DFT results

Crystal  Space group  System  experiment  Functional  Remark  Result
CrRe3N2  Amm2  compare: mixture  -  PBEsol against the same mixture relaxed again  -  E(compound) − E(competing-phase mixture) in PBEsol -22 meV atom⁻¹
tetragonal Ti$_{2}$W  #139  -  -  r2SCAN meta-GGA  -  site magnetic moment (max.) 0.40 Bohr magnetons; magnetic polarization J 0.25 T; magnitude of the spin polarisation P at the Fermi energy 20 %; FM stabilisation energy against the most favourable competing order 8 meV per magnetic atom
orthorhombic La$_{2}$O$_{2}$(CN$_{2}$)  #64  -  -  HSE06 hybrid DFT  -  computed minimum vertical gap between the valence and conduction bands 4.94 eV; bandgap calculated with spin–orbit coupling (SOC) 4.84 eV
rhombohedral ScZrFeAl$_{3}$  #160  -  -  r2SCAN meta-GGA  -  volume 17.0 Å3/atom
triclinic Mg$_{2}$Zr$_{5}$O$_{12}$  #1  -  -  r2SCAN meta-GGA  -  G-modulus 83 GPa; E 217 GPa
hexagonal RbNaSm$_{2}$O$_{4}$  #194  -  -  HSE06 hybrid DFT  4f levels left out  computed bandgap energy 5.37 eV
triclinic SrFeN$_{2}$  #2  -  -  r2SCAN+rVV10  -  volumetric mass density 5.04 g/cm³; formation energy ΔE$_{cp}$ relative to the most competing phases 35 meV atom⁻¹; energy of cohesion 4.74 eV/atom
Hf2ZrAl  I4/mmm  -  -  r2SCAN meta-GGA  -  volumetric mass density 9.54 g/cm³; formation energy ΔE$_{cp}$ relative to the most competing phases 58 meV atom⁻¹; energy of cohesion 5.74 eV/atom; D(E$_{F}$) 1.07 per eV per atom
triclinic Pt$_{14}$CuGe(100)  #2  -  -  r2SCAN meta-GGA  -  surface formation energy 1.63 J m-2
triclinic ScIn$_{5}$GaAl$_{5}$TeS$_{17}$  #1  -  -  HSE06 hybrid DFT  -  computed bandgap energy 2.93 eV
BaSr3HfTiO8  Amm2  -  -  HSE06 hybrid DFT  -  computed minimum vertical gap between the valence and conduction bands 4.13 eV; bandgap calculated with spin–orbit coupling (SOC) 4.11 eV
Hf3TiGe7TcF32  Cm  -  -  HSE06 hybrid DFT  -  computed minimum vertical gap between the valence and conduction bands 3.52 eV
tetragonal Zr$_{4}$TaC$_{5}$(001)  #87  -  -  r2SCAN meta-GGA  on (001), N next to Zr, H to C and Zr  ΔE‡_diss from NH$_{3}$(g) (r²SCAN) 0.08 eV; NH$_{3}$ dissociation barrier relative to the adsorbed molecule at the r2SCAN level 0.91 eV; r2SCAN transition-state energy for NH$_{3}$ dissociation 0.08 eV
cubic DyPaO$_{4}$(111)  #227  -  -  r2SCAN meta-GGA  may be polar  surface formation energy 1.30 J m-2
NaAlSe2  Cc  -  NaAlSe2 (C2/c): volume = 24.88 Å³/atom (diffraction)  r2SCAN meta-GGA  -  volume 24.8 Å3/atom
tetragonal Cu$_{2}$NiSi  #119  -  -  r2SCAN meta-GGA  -  volume 11.1 Å3/atom